First-principles data

Within DFT (LDA), a 2D sheet of ThOI2 (R3m) (4 monolayers) (remark: doubtful) is found to have an EA of 4.5 eV.

Within rVV10, YHSe2 (P2_1/m) is found to have an electron effective mass of 1.02 mₑ.

Within GAM, Ni2SiO4 (Fd-3m) is found to have a maximum atom-resolved spin moment of 1.534 Bohr magnetons. In the lab, Ni2SiO4 (Pnma) shows an ordered moment of 2.03 μB (for Ni, 2 K, neutron powder diffraction).

MoTa2Ti6 (P-3) was studied in DFT-r2SCAN, where its enthalpy of formation equals 0.0 eV atom⁻¹.

La6NO5 (C2/m) was studied in DFT-PBEsol, where its average volume per atom equals 17 A^3/atom.

Substitutional scandium on the titanium site (ScTi) in PdTiZr (I4mm) (1 in every 9 substituted) was studied in r2SCAN-L (remark: doubtful: it includes the strain energy of another functional's geometry), where its energy of substitution equals -0.1 eV.

NbW2 (Cmmm) was studied in DFT-HSE06 (remark: doubtful: it includes the strain energy of another functional's geometry), where its enthalpy of formation equals -0.1 eV atom⁻¹.

Within DFT-PBEsol, a neutral nitrogen interstitial defect (N_i) in Al6WTi (C2/m) (24-atom cell, chemical potentials of the pure elements) is found to have a formation energy of -0.1 eV.

Within r2SCAN+D4, the (100) surface plane of silver aluminium sulfide (AgAlS2) (Pna2_1) (9.9 Å thick film) is found to have a surface energy per unit area of 0.7 J/m^2.

Within HISS, ReSrF6 (Fm-3m) is found to have a maximum atom-resolved spin moment of 1.850 Bohr magnetons.

ε-Al8Fe5 was studied in DFT-HSE06, where its N(E) within ~0.4 eV of EF equals 0.308 states/eV per atom, its degree of spin polarisation around EF equals -15.86 % and its maximum atom-resolved spin moment equals 2.629 Bohr magnetons.

Within AM05, Be substituting for Ni (14-fold site) in Ti3Ni4 (R-3) (1 in 16) (remark: doubtful: it includes the strain energy of another functional's geometry) is found to have an energy of substitution of 0.5 eV.

Within DFT-PBEsol, the (110) surface of MgCd2Te3 (Cmc21) (13.5 Å film) is found to have an ionization energy of 5.5 eV.

A neutral Sb vacancy in Rb3K2AgSb2 (R-3m) (32-atom cell) was studied in HSE03, where its calculated widest DOS gap near the Fermi level EF equals 0.903 eV, its net magnetic moment of the simulation cell (spin only) equals 1 Bohr magnetons and its maximum atom-resolved spin moment equals 0.040 Bohr magnetons.

Within DFT (LDA), the Al3Co2 (001) surface (I4/mmm) (14.1 Å thick film) is found to have a vacuum work function of 3.4 eV.

Substitutional iron on the cobalt site (FeCo) (next to 6 Co, 3 Cu and 5 Ti) in CuCo4Ti3 (R-3m) (1 in every 16 substituted) was studied in DFT-r2SCAN, where its a equals 4.093 Å, its cell length c equals 20.10 Å, its ⟨dNN⟩ (dopant site, 14-fold coordination) equals 2.676 Å and its relative change in volume per atom equals -0.050 %.

Within HSE12, a 2D sheet of hafnium ditelluride (HfTe2) (R-3m) (2 monolayers) (remark: doubtful) is found to have an EA of 4.7 eV.

Substitutional tungsten on the molybdenum site (WMo) (site 2 of 3) in RhIr4Mo5 (P4/mmm) (doped with 20% tungsten) was studied in DFT-HSE06, where its N(E) within ~0.4 eV of EF equals 0.382 states/eV per atom.

Within DFT-PBEsol, the ordered AlAs0.2Sb0.8 (100) surface (Imm2) (4.3 Å thick film) is found to have an EA of 3.8 eV.

Ce2SeF4 (R-3m) was studied in r2SCAN-L, where its maximum atom-resolved spin moment equals 0.951 Bohr magnetons.

A neutral carbon vacancy (VC) (next to 2 Ta and 4 Zr) in WTa2Zr2C5 (C2/m) (simulation box of 30 atoms) was studied in HSE12s, where its N(E) within ~0.4 eV of EF equals 0.262 states/eV per atom.

Within DFT-r2SCAN, substitutional palladium on the silver site (PdAg) in CuAgSr6 (P-31c) (1 in every 4 substituted) is found to have a N(E) within ~0.4 eV of EF of 0.861 states/eV per atom.

PtPdZrSi2 (I-4m2) was studied in DFT-PBEsol, where its average volume per atom equals 16 A^3/atom.

Substitutional silver on the magnesium site (AgMg) in cubic magnesium peroxide (1 in every 16 substituted) was studied in DFT-HSE06 (remark: doubtful: it includes the strain energy of another functional's geometry), where its energy of substitution equals 6.9 eV.

Within DFT-r2SCAN, a neutral Sr vacancy in BaSrGe2 (Pmc21) (32-atom cell, from the pure elements) is found to have a formation energy of 1.9 eV.

the Al4RhYGe2 (11-20) surface (R-3m) (8.2 Å thick film) was studied in PET-OMAD-S (machine-learned potential), where its surface energy per unit area equals 1.3 J/m^2.

Within DFT-PBEsol, rock-salt calcium selenide is found to have a longitudinal sound velocity vl (polycrystalline) of 5.024 km s⁻¹, a polycrystalline transverse sound velocity of 2.984 km s⁻¹ and a Debye characteristic temperature from elastic data of 334.8 K.

A neutral sulfur antisite on the tellurium site (STe) (site 1 of 2) in In2Li2STe3 (C2) (32-atom cell, chemical potentials of the pure elements) was studied in DFT-HSE06, where its formation energy equals -0.4 eV.

Within DFT-PBEsol, the GaRh3 (100) surface (Pmmn) (4.4 Å thick film) is found to have a surface energy per unit area of 1.8 J/m^2.

Within DFT-r2SCAN, the Sn2SrSe3 (010) surface (Pmc2_1) (11.0 Å thick film) is found to have a calculated smallest direct gap of 1.402 eV.

Within SevenNet-0 (machine-learned potential), substitutional niobium on the hafnium site (NbHf) in CoRuHfSc (P4mm) (1 in every 8 substituted) is found to have an energy of substitution of 0.5 eV.

Within r2SCANh, a neutral oxygen vacancy (VO) (next to 1 Ge) in La2GeMoO8 (I-4) (simulation box of 24 atoms) is found to have a calculated widest DOS gap near the Fermi level EF of 1.796 eV and a calculated gap between the highest occupied and lowest unoccupied levels of 1.796 eV.